Eu3Pt7B2 (R-3m): calculated and measured properties

Volume: calculated: PBE+U 17.56 Å³/atom; r²SCAN 17.02 Å³/atom; PBE 17.3 Å³/atom | expt.: 16.95 Å³/atom (293 K, diffraction)
Lattice constant c: calculated: PBE+U 23.19 Å | expt.: 22.896 Å (293 K, diffraction)
Lattice constant a: calculated: PBE+U 5.611 Å | expt.: 5.548 Å (293 K, diffraction)